Computed values

GGA-PBE run on YGaSc2Al2N6 in C2 finished: lattice parameter a = 5.387 Å, cell parameter along the b axis = 9.559 Å, c-axis lattice parameter = 5.380 Å, density = 4.889 g/cm3, average distance from each atom to its closest neighbor = 2.098 Å, β (conventional cell) = 108.6 deg
GGA-PBEsol run on MnTe in P63/mmc, +2.4% biaxial strain in the (0001) plane finished: lattice parameter a = 4.073 Å, c-axis lattice parameter = 12.65 Å, density = 6.669 g/cm3, average distance from each atom to its closest neighbor = 2.819 Å, distance from tellurium to the closest atom in its first coordination shell = 2.804 Å, longest Te–X distance (X = first-shell neighbor) = 2.865 Å; vs observed: unstrained MnTe (hexagonal, P63/mmc): density = 6 g/cm³ (298 K)
GGA-PBE run on YLuAl2O6 in I-42m finished: lattice parameter a = 5.224 Å, c-axis lattice parameter = 7.425 Å, density = 6.782 g/cm3, average distance from each atom to its closest neighbor = 1.967 Å, distance from aluminum to the closest atom in its first coordination shell = 1.856 Å, longest Al–X distance (X = first-shell neighbor) = 1.907 Å
PBE+D3(BJ) run on Ti4S7Te in Pm, -1% biaxial strain in the (001) plane finished: lattice parameter a = 5.752 Å, cell parameter along the b axis = 3.260 Å, c-axis lattice parameter = 12.25 Å, density = 3.930 g/cm3, average distance from each atom to its closest neighbor = 2.421 Å, distance from titanium to the closest atom in its first coordination shell = 2.332 Å
r2SCAN meta-GGA run on CuRuRhNiAl4 in Pmm2 finished: lattice parameter a = 2.991 Å, cell parameter along the b axis = 4.140 Å, c-axis lattice parameter = 8.285 Å, density = 7.028 g/cm3, average distance from each atom to its closest neighbor = 2.530 Å, distance from copper to the closest atom in its first coordination shell = 2.554 Å
GGA-PBE run on 4H-germanium in P63/mmc finished: lattice parameter a = 4.073 Å, c-axis lattice parameter = 13.35 Å, density = 5.031 g/cm3, average distance from each atom to its closest neighbor = 2.492 Å, distance from germanium to the closest atom in its first coordination shell = 2.488 Å, longest Ge–X distance (X = first-shell neighbor) = 2.513 Å; vs observed: a = 3.99, c = 13.107 Å (4-layer polytype, powder X-ray diffraction refinement); Ge (Fd-3m): density = 5.33 g/cm³ (300 K)
GGA-PBE run on In2AlN3 in I-4m2 finished: lattice parameter a = 3.402 Å, c-axis lattice parameter = 14.57 Å, density = 5.882 g/cm3, average distance from each atom to its closest neighbor = 2.056 Å
GGA-PBEsol run on V2Co3Cu3 in C2/m, -4.5% uniaxial strain along [001] finished: lattice parameter a = 8.041 Å, cell parameter along the b axis = 3.533 Å, c-axis lattice parameter = 6.814 Å, density = 8.925 g/cm3, average distance from each atom to its closest neighbor = 2.425 Å, distance from cobalt to the closest atom in its first coordination shell = 2.416 Å
DFT-LDA run on PdAuAgIn in F-43m, +1.5% biaxial strain in the (111) plane finished: lattice parameter a = 6.462 Å, density = 12.96 g/cm3, average distance from each atom to its closest neighbor = 2.743 Å, distance from silver to the closest atom in its first coordination shell = 2.746 Å, longest Ag–X distance (X = first-shell neighbor) = 2.815 Å, ε⊥ (normal to the (111) plane) = -1.097 %
r2SCAN meta-GGA run on NaNbN2 in R-3m finished: lattice parameter a = 3.125 Å, c-axis lattice parameter = 16.85 Å, density = 5.031 g/cm3, average distance from each atom to its closest neighbor = 2.204 Å, distance from sodium to the closest atom in its first coordination shell = 2.490 Å, longest Na–X distance (X = first-shell neighbor) = 2.490 Å; vs observed: a = 3.144, c = 16.942 Å (single crystal, single-crystal diffraction)
rev-vdW-DF2 run on AlB2N3 in C2/m finished: lattice parameter a = 13.73 Å, cell parameter along the b axis = 2.663 Å, c-axis lattice parameter = 7.768 Å, density = 2.486 g/cm3, average distance from each atom to its closest neighbor = 1.496 Å, β (conventional cell) = 121.5 deg
GGA-PBE run on Hf3Ti5N8 in Pmmm finished: lattice parameter a = 4.379 Å, cell parameter along the b axis = 4.385 Å, c-axis lattice parameter = 8.771 Å, density = 8.743 g/cm3, average distance from each atom to its closest neighbor = 2.156 Å, distance from hafnium to the closest atom in its first coordination shell = 2.161 Å
GGA-PBE run on Ti3NbO8 in P2/m finished: lattice parameter a = 4.707 Å, cell parameter along the b axis = 2.983 Å, c-axis lattice parameter = 9.418 Å, density = 4.578 g/cm3, average distance from each atom to its closest neighbor = 1.984 Å, β (conventional cell) = 90.58 deg
r2SCAN meta-GGA run on HfWO5 in Pm, +2.4% uniaxial strain along [001] finished: lattice parameter a = 3.858 Å, cell parameter along the b axis = 3.784 Å, c-axis lattice parameter = 6.686 Å, density = 7.627 g/cm3, average distance from each atom to its closest neighbor = 1.890 Å, distance from hafnium to the closest atom in its first coordination shell = 1.963 Å
GGA-PBEsol run on Pt3NiCu8 in Pmmm, +1.5% uniaxial strain along [100] finished: lattice parameter a = 3.720 Å, cell parameter along the b axis = 3.657 Å, c-axis lattice parameter = 10.92 Å, density = 12.89 g/cm3, average distance from each atom to its closest neighbor = 2.574 Å, distance from copper to the closest atom in its first coordination shell = 2.560 Å
GGA-PBE run on InGaP2 in P3m1, at 6 GPa finished: lattice parameter a = 3.933 Å, c-axis lattice parameter = 6.528 Å, density = 4.681 g/cm3, average distance from each atom to its closest neighbor = 2.377 Å, ⟨d⟩ from the P site to its 4 NNs = 2.424 Å
GGA-PBEsol run on Ti4Al2CN in P-3m1 finished: lattice parameter a = 3.005 Å, c-axis lattice parameter = 13.56 Å, density = 4.251 g/cm3, average distance from each atom to its closest neighbor = 2.264 Å, distance from titanium to the closest atom in its first coordination shell = 2.071 Å, longest Ti–X distance (X = first-shell neighbor) = 2.082 Å; vs observed: Ti2AlC0.5N0.5 (alloy, hexagonal, P63/mmc): density = 4.2 g/cm³ (polycrystal, experimental density)
GGA-PBEsol run on IrCu in R-3m, started as CuPt type finished: lattice parameter a = 2.662 Å, c-axis lattice parameter = 12.69 Å, density = 16.37 g/cm3, average distance from each atom to its closest neighbor = 2.614 Å, minimum distance from Ir to any other atom = 2.614 Å
r2SCAN+D3(BJ) run on As in Pm-3m finished: lattice parameter a = 2.688 Å, density = 6.406 g/cm3, average distance from each atom to its closest neighbor = 2.688 Å, minimum distance from As to any other atom = 2.688 Å; vs observed: As (grey, R-3m): density = 5.73 g/cm³ (293 K)
GGA-PBE run on La2FeCoSi2 in P-4m2 finished: lattice parameter a = 4.032 Å, c-axis lattice parameter = 7.394 Å, density = 6.200 g/cm3, average distance from each atom to its closest neighbor = 2.566 Å, distance from lanthanum to the closest atom in its first coordination shell = 3.048 Å, longest La–X distance (X = first-shell neighbor) = 3.444 Å
PBE+D3(BJ) run on Ga2TeSe in P-6m2, at 8 GPa finished: lattice parameter a = 3.756 Å, c-axis lattice parameter = 15.20 Å, density = 6.187 g/cm3, average distance from each atom to its closest neighbor = 2.439 Å, distance from tellurium to the closest atom in its first coordination shell = 2.571 Å, longest Te–X distance (X = first-shell neighbor) = 2.571 Å
PBE+D3(BJ) run on GeBi2I2 in R-3m, -1.2% biaxial strain in the (0001) plane finished: lattice parameter a = 4.251 Å, c-axis lattice parameter = 31.67 Å, density = 7.484 g/cm3, average distance from each atom to its closest neighbor = 3.045 Å, distance from iodine to the closest atom in its first coordination shell = 3.250 Å, longest I–X distance (X = first-shell neighbor) = 3.250 Å
GGA-PBE run on B2 ZrRu in Pm-3m, at 3 GPa finished: lattice parameter a = 3.248 Å, density = 9.318 g/cm3, average distance from each atom to its closest neighbor = 2.813 Å, distance from zirconium to the closest atom in its first coordination shell = 2.813 Å, longest Zr–X distance (X = first-shell neighbor) = 2.813 Å, (V − V0)/V0 = -1.567 %; vs observed: ZrRu (CsCl type, Pm-3m) at ambient pressure: a = 3.25 Å
GGA-PBE run on CoNi2TeO6 in R3 finished: lattice parameter a = 5.160 Å, c-axis lattice parameter = 13.99 Å, density = 6.177 g/cm3, average distance from each atom to its closest neighbor = 2.010 Å, distance from nickel to the closest atom in its first coordination shell = 2.034 Å, longest Ni–X distance (X = first-shell neighbor) = 2.132 Å